DFT results

double perovskite Ba$_2$CoO$_6$W by r2SCAN+U => largest on-site spin moment (sphere-integrated) 2.65 μB [experiment: ordered moment 2 μB (for Co, at 2 K, by neutron diffraction, on a powder)]
intermetallic MnRh$_6$Zn$_5$ in Cmmm, orthorhombic by DFT (r2SCAN) => largest on-site spin moment (sphere-integrated) 3.62 μB